Within BLYP, an isolated sheet of TiSnS4 (remark: doubtful: the gap is so narrow that the bands may be crossed or inverted) is found to have a computed Eg (direct) of 0.683 eV.

Within LDA, 1T-NiTe2 in P-3m1 (+2% biaxial strain in the (0001) plane, other dimensions held) (remark: without LO-TO splitting) is found to have a highest Γ-point phonon frequency of 213 cm^-1.

Within PBE, SnSb in P4/mmm, tetragonal (-0.75% [110] uniaxial strain) is found to have a lowest q = 0 optical phonon frequency ν_opt (minus sign if imaginary) of 20.84 cm^-1.

Within PBE+D3(BJ), RbK5Br6 in C2/m, monoclinic is found to have a reciprocal of the direction-averaged inverse hole effective mass of 1.313 m_e.

Experimentally, HfO2 (P21/c) has a volume of 11.53 Å³/atom (diffraction). HfO2 in P42/nmc was studied in SevenNet-l3i5 (machine-learned potential), where its mean atomic volume equals 11.3 A^3/atom.

FeNiB in Ima2 (+3.6% biaxial strain in the (001) plane) was studied in WC, where its magnetic moment equals 0.71 μ_B/atom.

cubic perovskite RbMgF3 in Pm-3m was studied in PBE+D3(BJ), where its average electron effective mass equals 0.47 m_e.

Within PBEsol, KNbO3 in Amm2 (+2.25% shear strain between [100] and [010]) (remark: doubtful) is found to have an avg. NN distance rNN of 2.077 Å and a maximum first-shell bond length around potassium of 2.960 Å.